Calculated properties

TiMoCu2 (space group Pmn21), (010) surface, 9.6 Å film
functional: GGA-PBE
specific surface energy: 1.3 J/m²

InI (space group Cmcm)
functional: GGA-PBEsol
volume per atom: 34 A^3/atom
measured: volume 37.35 Å³/atom (diffraction)

Rb-K-Tl-Bi compound RbKTl₄Bi₂ (space group R3̄m)
functional: PET-OMat-S (machine-learned potential)
K0: 22 GPa

Ge3Si5 (space group Amm2)
functional: PET-OMat-S (machine-learned potential)
polycrystalline shear modulus in the Voigt-Reuss-Hill approximation: 54.38 GPa
VRH-averaged elastic modulus E: 131.0 GPa
Voigt-Reuss-Hill Poisson ratio ν_VRH: 0.204
theoretical Vickers hardness (Hv, empirical model): 8.211 GPa
longitudinal wave velocity of the polycrystalline aggregate: 6.508 km s⁻¹
aggregate shear-wave velocity VS: 3.967 km s⁻¹

Y₂ScAl₂InN₆ (space group C2/m)
functional: GGA-PBEsol
ΔHf: -1.2 eV/atom

α-cristobalite SiO₂, neutral O interstitial, 24-atom cell
functional: MS2
calculated largest energy gap near the Fermi level: 5.520 eV
calculated energy separation between the highest filled and lowest empty states: 5.520 eV
measured: undoped SiO2 (amorphous, fused silica): band gap 8.9 eV

tungsten sulfide (WS₂), neutral W vacancy in a sheet, 36-atom cell
functional: revPBE
electron affinity: 5.3 eV

gamma-GaSe (space group R3m), atomically thin sheet, 1 layer
functional: PBE+D3(BJ)
electron affinity: 3.8 eV
measured: GaSe (phase not stated): electron affinity 3.35 eV

Heusler TiRu₂Al, (110) surface plane, 8.5 Å film
functional: GGA-PBE
vacuum work function: 4.4 eV

YScInN3 (space group Amm2)
functional: GGA-PBE
average distance from In to its 5 nearest neighbors: 2.281 Å

cadmium zinc mercury telluride (Cd₄ZnHgTe₆) (space group Pm)
functional: DFT-LDA
remark: doubtful: the gap is so narrow that the bands may be inverted
average electron effective mass: 0.02 mₑ

rhombohedral K₂Sn₂O₃ (space group R3̄m)
functional: MACE-MPA-0 (machine-learned potential)
volume per atom: 23 A^3/atom
measured: volume 21.28 Å³/atom (diffraction)

WSSe (space group P3̄m1), atomically thin sheet, 1 layer
functional: PBE+D3(BJ)
cleavage energy: 0.6 J/m²

MoO3 (space group P4/nmm)
functional: r²SCAN
volume per atom: 14 A^3/atom
measured: MoO3 (Pnma): volume 12.69 Å³/atom (diffraction)

lanthanum yttrium tantalum oxide (LaYTa₂O₈) (space group P2)
functional: GGA-PBEsol
ΔHf: -3.3 eV/atom

InAl₂PAs₂ (space group Imm2), (100) surface plane, 8.2 Å film
functional: GGA-PBE
electron affinity: 4.1 eV

Al-Nb compound AlNb₂ (space group P6₃/mmc)
functional: SevenNet-0 (machine-learned potential)
ΔHf: -0.2 eV/atom

NbSn2S6 (space group P-3m1)
functional: vdW-DF-cx
ΔHf: -0.7 eV/atom

tetradymite-type Bi₂SeTe₂ (space group R3̄m), atomically thin sheet, 1 layer
functional: RPBE+D3(BJ)
electron affinity: 4.4 eV

SnPtSSe₃ (space group P3m1), Cl incorporated on the Se sublattice (site 1 of 3), 1 in 12
functional: r2SCAN+rVV10
remark: doubtful: it includes the strain energy of another functional's geometry
substitutional energy: 0.4 eV

lithium iron oxide (LiFeO₂) (space group I4₁/amd), (001) surface plane, 6.1 Å film
functional: GGA-PBEsol
average DOS within approximately ±0.2 eV of the Fermi level: 0.367 states/eV per atom
spin polarisation near the Fermi level: -31.05 %
maximum spin magnetic moment on a single atom: 3.341 Bohr magnetons

hafnium tin sulfide (HfSn₄S₁₀) (space group C2/m), atomically thin sheet, 2 layers
functional: optB88-vdW
remark: doubtful: the k-mesh, or the interpolation on it, may be too coarse
ionization potential (IP): 6.8 eV

molybdenum boride (MoB₄) (space group Immm), neutral Mo vacancy, 25-atom cell, B-rich
functional: PET-MAD-S 1.6 (machine-learned potential)
defect formation energy: 3.9 eV

yttrium scandium nitride (YScN₂) (space group P4/mmm), (110) surface plane, 21.3 Å film
functional: PET-OMat-S (machine-learned potential)
specific surface energy: 0.9 J/m²